DFT results

zinc-blende GaAs in F-43m, (111)-plane biaxial strain: +1.5% / PBEsol / lattice constant a 5.733 Å / density 5.101 g/cm³ / mean distance to the nearest neighbour 2.466 Å / shortest distance from Ga to its first shell of neighbours 2.466 Å / longest distance from Ga to its first shell of neighbours 2.488 Å / strain normal to the (111) plane -0.741 % [experimental value: unstrained GaAs (F-43m): density 5.34 g/cm³ (single crystal); unstrained GaAs (cubic zinc blende, F-43m): a = 5.653 Å (XRD peak at bulk reference position)]